- CuPt-ordered Ga2PAs: HSEsol calculated band gap 1.54 eV [experiment: Ga2PAs (alloy, F-43m): band gap 2.0 eV (300 K)]
- Ta2W2CN3 [P3m1]: SCAN calculated band gap 0.00 eV
- triclinic Zr7As4O8 [#2]: PBE0@PBE calculated band gap 1.63 eV
- orthorhombic AuP2Cl [#63], at 1.5 GPa: GGA-PBE calculated band gap 0.00 eV